Calculated properties

Within r²SCAN, Cu2NiGeO5 in C2/m is found to have a volume per atom of 11.7 A^3/atom.
In the lab, ZrS (P4/nmm) shows a volume of 19.88 Å³/atom (diffraction). ZrS in I41md was studied in optB88-vdW, where its volume per atom equals 18.0 A^3/atom.
Within r²SCAN, barium bismuth copper sulfide (BaBiCuS3) in Cmcm is found to have a volume per atom of 24.1 A^3/atom.
Within GGA-PBEsol, SnLa2PbO6 in R3 is found to have a volume per atom of 16.3 A^3/atom.
SrB2C2 in I4/mcm was studied in r²SCAN+rVV10, where its volume per atom equals 11.8 A^3/atom.
Within PET-OMAD-S (machine-learned potential), the Ba-Ag-Cu compound Ba2AgCu in P21/m is found to have a volume per atom of 31.9 A^3/atom.
sodium lithium tungsten oxide (NaLiWO4) in R3 was studied in r²SCAN, where its volume per atom equals 15.7 A^3/atom.
Within rev-vdW-DF2, tin tungsten molybdenum sulfide (SnWMoS6) in Cm is found to have a volume per atom of 19.6 A^3/atom.
Y2Pd2In in P4/mbm was studied in PET-OMat-S (machine-learned potential), where its volume per atom equals 22.4 A^3/atom.
Within rVV10, vanadium telluride (VTe5) in Cmcm is found to have a volume per atom of 32.4 A^3/atom.
Within GGA-PBEsol, the Ta-Nb-Cr-Co compound TaNbCr3Co in P2/m is found to have a volume per atom of 13.1 A^3/atom.
CuI2Br in P21/m was studied in r²SCAN, where its volume per atom equals 32.8 A^3/atom.
sodium platinum oxide (Na4PtO4) in I4/m was studied in MACE-MPA-0 (machine-learned potential), where its volume per atom equals 13.9 A^3/atom.
CdCl2-type CdBr2 in R-3m was studied in MACE-MPA-0+D3(BJ) (machine-learned potential), where its volume per atom equals 28.5 A^3/atom.
Within vdW-DF2, CuFeCoSnGe in Pmma is found to have a volume per atom of 15.8 A^3/atom.
Within r²SCAN, the Sc-Zr-Ru compound ScZr3Ru4 in R-3m is found to have a volume per atom of 17.1 A^3/atom.
MgZrO3 (magnesium zirconate) in R3c was studied in r²SCAN, where its volume per atom equals 11.5 A^3/atom.
SrRuP in P4/nmm was studied in r²SCAN, where its volume per atom equals 24.5 A^3/atom.
the Ta-Pd compound TaPd5 in P2/m was studied in GGA-PBEsol, where its volume per atom equals 14.9 A^3/atom.
Within GGA-PBEsol, Au2AsPO8 in P-4 is found to have a volume per atom of 13.1 A^3/atom.
the Pt-Pd-Ag compound PtPd6Ag in P4/mmm was studied in MACE-MPA-0 (machine-learned potential), where its volume per atom equals 15.8 A^3/atom.
Within GGA-PBEsol, the Ta-V-Fe-Co compound Ta8V8Fe5Co3 in P422 is found to have a volume per atom of 13.8 A^3/atom.
Within r²SCAN, InAl3GaP3As2 in Cm is found to have a volume per atom of 22.3 A^3/atom.
Within HSE, Mg5Se4Te in I4/m is found to have a volume per atom of 21.5 A^3/atom.
In experiments on CdSe (P63mc), the volume is 28.05 Å³/atom (diffraction). Within Stillinger-Weber (force field), zinc-blende CdSe in F-43m is found to have a volume per atom of 27.7 A^3/atom.
Within BEEF-vdW, Ti3Fe5RuSi2Ge in Cm is found to have a volume per atom of 12.1 A^3/atom.
Within PET-MAD-S 1.6 (machine-learned potential), yttrium iridium germanide (YIrGe) in Pnma is found to have a volume per atom of 18.6 A^3/atom.
Within PET-OMat-S (machine-learned potential), lead tin sulfide (Pb5SnS6) in P2/m is found to have a volume per atom of 26.7 A^3/atom.
the Y-Pd-Zn compound YPdZn in P-62m was studied in r²SCAN, where its volume per atom equals 19.5 A^3/atom.
Within SevenNet-0 (machine-learned potential), In2Al6AsPSb6 in Cm is found to have a volume per atom of 29.4 A^3/atom.
Within GGA-PBEsol, the Cs-Rb-Hg-Bi compound Cs2Rb2HgBi2 in R-3m is found to have a volume per atom of 53.0 A^3/atom.
the Mn-Ni-Al-Ga compound Mn2Ni10Al3Ga in Amm2 was studied in MACE-MPA-0 (machine-learned potential), where its volume per atom equals 11.8 A^3/atom.